r2SCAN meta-GGA run on La2LuNiAl3Ge2 (Amm2), +1% uniaxial strain along [010] finished: volume = 21.1 Å³/atom
MACE-MPA-0 (machine-learned potential) run on IrCoSi4 (R-3m) finished: volume = 14.3 Å³/atom
r2SCAN meta-GGA run on Zr5Te4 (I4/m), +3% uniaxial strain along [100] finished: volume = 25.7 Å³/atom [experiment: unstrained Zr5Te4 (I4/m): volume 24.74 Å³/atom (293 K, diffraction)]
PET-OMat-S (machine-learned potential) run on CeSF (P4/nmm), -0.75% biaxial strain in the (001) plane finished: volume = 18.2 Å³/atom [experiment: unstrained CeSF (P4/nmm): volume 18.45 Å³/atom (diffraction)]
DFT-LDA run on B19 MoIr (Pmma) finished: volume = 14.3 Å³/atom [experiment: volume 14.64 Å³/atom (diffraction)]
SevenNet-l3i5 (machine-learned potential) run on MnCu2 (P21/m) (remark: doubtful: it relaxed to a cell whose proportions differ from the given one's by over 8%) finished: volume = 12.6 Å³/atom
GGA-PBEsol run on Pb3Ge2Sn (I-4m2), -0.75% biaxial strain in the (001) plane finished: volume = 33.4 Å³/atom
MACE-MPA-0 (machine-learned potential) run on Ni8Li (I4/mmm) finished: volume = 11.0 Å³/atom
PET-MAD-S 1.6 (machine-learned potential) run on RbZn2Cl5 (C2) finished: volume = 28.0 Å³/atom
DFT-LDA run on CsNa2BiSe4 (I-42m) finished: volume = 31.7 Å³/atom
DFT-LDA run on Ti4AlSn (P-6m2) finished: volume = 16.4 Å³/atom
GGA-PBEsol run on BaZn2As2 (P-3m1), +2% biaxial strain in the (0001) plane finished: volume = 24.1 Å³/atom [experiment: unstrained BaZn2As2 (Pnma): volume 23.19 Å³/atom (diffraction)]